Net moment, by material and method

### hexagonal Y2Fe17 (P63/mmc)
| source | value | notes |
|---|---|---|
| r2SCAN meta-GGA | 2.259 μB/atom | calculated |
| measured | 1.85 μB | saturation moment per atom, Th2Ni17 type, 4.2 K |

### Tb2Pd2In (P4/mbm)
| source | value | notes |
|---|---|---|
| HSE06 hybrid DFT | 2.489 μB/atom | calculated |
| DFT (PBEsol) | 2.373 μB/atom | calculated |
| r2SCAN meta-GGA | 2.438 μB/atom | calculated |
| measured | 3.82 μB | saturation moment per atom, in a saturating field, 2 K, magnetisation up to 14 T along the easy c axis |

### U3Bi4 (I-43d)
| source | value | notes |
|---|---|---|
| r2SCAN+rVV10 | 0 μB/atom | calculated |
| measured | 0.643 μB | saturation moment per atom, Th3P4 type |

### spinel CdCr2S4
| source | value | notes |
|---|---|---|
| DFT (PBE) | 0.857 μB/atom | calculated |
| DFT (PBEsol) | 0.857 μB/atom | calculated |
| r2SCAN meta-GGA | 0.857 μB/atom | calculated |
| measured | 0.793 μB | saturation moment per atom, spinel, single crystal, 4.2 K, vapor transport grown |
| measured | 0.843 μB | saturation moment per atom, spinel |